Calculated properties

| Compound | Symmetry | Case | experiment | Theory | Computed band gap [eV] |
|---|---|---|---|---|---|
| Al₂BN₃ | #186 | - | - | GGA-PBE | 4.4 |
| AlInO₃ | #194 | under 3 GPa | - | HSE06@PBE | 3.9 |
| ordered GaP₀.₂₅As₀.₂₅Sb₀.₅ | #156 | - | - | HSE | 0.0 |
| half-Heusler FeSbTa | #216 | (001)-plane biaxial strain: -1% | unstrained FeSbTa (F-43m): band gap 0.53 eV (room-temperature FTIR reflectance) | GLLB-SC | 1.6 |